Q: What does DFT (LDA) give for LiSn2Si4 [Amm2]?
A: The ΔEf is 0.19 eV per atom.

Task: estimate the HSE06@PBE result for a nanosheet of BiSbSTe2 (+3% in-plane biaxial strain).
Answer: calculated Eg^dir 1.406 eV

Q: What does PET-OMat-S (machine-learned potential) give for CoTi [R-3m]?
A: The energy per atom referenced to the CsCl-type structure is 319.9 meV per atom.

Q: What does DFT (r2SCAN) give for Mg2TiSiO6 [R3]?
A: The volume per atom is 9.4 Å³/atom.

Task: estimate the GLLB-SC result for Zr2Br5Cl3 [P1] (+2.4% isotropic strain within the (010) plane) (remark: doubtful).
Answer: electron effective mass m* 4.07 m_e

Task: estimate the HSE06@PBE result for a nanosheet of InGaSe2 (at the lattice parameters of InGaS2).
Answer: calculated electronic band gap 2.55 eV

Task: estimate the DFT (r2SCAN) result for a nanosheet of InGaS2.
Answer: average in-plane Young's modulus of the sheet 70.83 N/m

Task: estimate the DFT (PBEsol) result for TaSbO5 [I4mm] (at 15 GPa).
Answer: a-axis lattice constant 5.269 Å, unit cell dimension c 8.290 Å, crystal density 5.523 g/cm³, average nearest-neighbor distance 1.846 Å, shortest Ta nearest-neighbour distance 1.780 Å and d_max from Ta to its first coordination shell 1.886 Å

Task: estimate the r²SCAN+D3(BJ) result for Se [C2/m].
Answer: shortest interatomic distance involving Se 2.612 Å

Q: What does DFT (PBE) give for Zr3Si5C8 [P3m1] (under uniaxial strain of +2% in the [0001] direction)?
A: The lowest zone-center optical phonon frequency (negative if imaginary) is -29.23 cm-1.

Task: estimate the DFT (PBE) result for Li3PS4 [I-42m] (+1.5% biaxial strain in (110), no Poisson relaxation).
Answer: average nearest-neighbor distance 2.226 Å, shortest Li nearest-neighbour distance 2.441 Å and d_max from Li to its first coordination shell 2.602 Å

Q: What does DFT (LDA) give for GeTiSSe3 [P3m1] (at p = 3 GPa)?
A: The calculated electronic band gap is 0.00 eV.

Task: estimate the PBE+D3(BJ) result for ZrCl4 [P2/c] (-0.75% isotropic strain within the (010) plane).
Answer: a-axis lattice constant 6.277 Å, lattice parameter b 7.450 Å, unit cell dimension c 6.162 Å, crystal density 2.835 g/cm³, average nearest-neighbor distance 2.393 Å and shortest Cl nearest-neighbour distance 2.325 Å
In experiments on ZrCl4 (P2/c), a = 6.361, b = 7.407, c = 6.256 Å (X-ray diffraction, on the paper's own axes). In experiments on unstrained ZrCl4 (P2/c), the density is 2.8 g/cm³ (specific gravity).

Q: What does DFT (PBE) give for MnNiAlSn [F-43m] (at the lattice parameters of MnNiGaSn)?
A: The average nearest-neighbor distance is 2.761 Å and the ⟨d⟩ from the Al site to its 8 NNs is 2.761 Å.

Task: estimate the DFT (LDA) result for Zn3P2 [Pn-3m] (remark: doubtful).
Answer: N(E) within ~0.2 eV of EF 0.140 states/eV per atom

Q: What does DFT (PBEsol) give for hexagonal MoP?
A: The N(E) within ~0.2 eV of EF is 0.392 states/eV per atom and the ⟨vF⟩ is 6.202 10⁵ m/s.

Q: What does DFT (r2SCAN) give for Ca2SbPO6 [Fm-3m]?
A: The volume per atom is 11.8 Å³/atom.

Q: What does r²SCAN+D3(BJ) give for a nanosheet of InGa5Te6 (-2.4% in-plane biaxial strain)?
A: The electron effective mass m* is 0.40 m_e.

Q: What does r²SCAN+SOC give for LaTiAl4 [P6/mmm] (+3% uniaxial strain along [11-20])?
A: The volume per atom is 20.4 Å³/atom.

Q: What does rSCAN give for MnPd2Sb [P4/mmm] (ISPIN = 1) (remark: doubtful)?
A: The N(E) within ~0.4 eV of EF is 1.187 states/eV per atom.

Task: estimate the DFT (PBEsol) result for rock-salt SnSe (under uniaxial strain of -0.75% in the [001] direction).
Answer: lowest zone-center optical phonon frequency (negative if imaginary) 40.18 cm-1

Task: estimate the DFT (PBEsol) result for ScAlN2 [Cm] (-0.5% isotropic strain within the (010) plane).
Answer: calculated electronic band gap 3.16 eV

Q: What does r²SCAN+D3(BJ)-ATM give for a nanosheet of TiSTe?
A: The average in-plane Young's modulus of the sheet is 59.65 N/m.

Task: estimate the DFT (PBE) result for InGaAlAs3 [P3m1] (uniaxial ε_[11-20] = +1.5%, ε⊥ = 0).
Answer: E_strained − E_unstrained 1.633 meV per atom and uniaxial stress (tension positive) 1.437 GPa

Task: estimate the PBE+U result for BaNi2Al2O7 [P-1].
Answer: ΔEf -2.32 eV per atom

Q: What does WC give for SiC [Cm]?
A: The N(E) within ~0.2 eV of EF is 0.108 states/eV per atom.

Task: estimate the DFT (PBE) result for LiAu2Sb2 [I4/mmm] (at p = 0.5 GPa) (remark: doubtful).
Answer: unit cell dimension c 12.05 Å

Task: estimate the DFT (PBE) result for MgMn2Se4 [Fd-3m] (opposite spins on successive (001) layers) (remark: doubtful: it includes the strain energy of another functional's geometry).
Answer: E − EFM (FM-initialized reference) -224.1 meV per Mn atom

Q: What does MACE-MPA-0 (machine-learned potential) give for high tridymite (SiO2)?
A: The volume per atom is 17.3 Å³/atom.
As measured, it has a volume of 15.23 Å³/atom (diffraction).

Q: What does DFT (r2SCAN) give for Ru2CoNiSi8 [Cm] (under uniaxial strain of -2% in the [001] direction)?
A: The volume per atom is 13.5 Å³/atom.

Q: What does SevenNet-l3i5 (machine-learned potential) give for Ge2ZnO3 [C2/m] (remark: doubtful: it relaxed to a cell whose proportions differ from the given one's by over 8%)?
A: The volume per atom is 14.9 Å³/atom.

Q: What does SevenNet-l3i5 (machine-learned potential) give for ZrMoN2 [P-3m1] (+2% biaxial strain in the (11-20) plane)?
A: The volume per atom is 11.6 Å³/atom.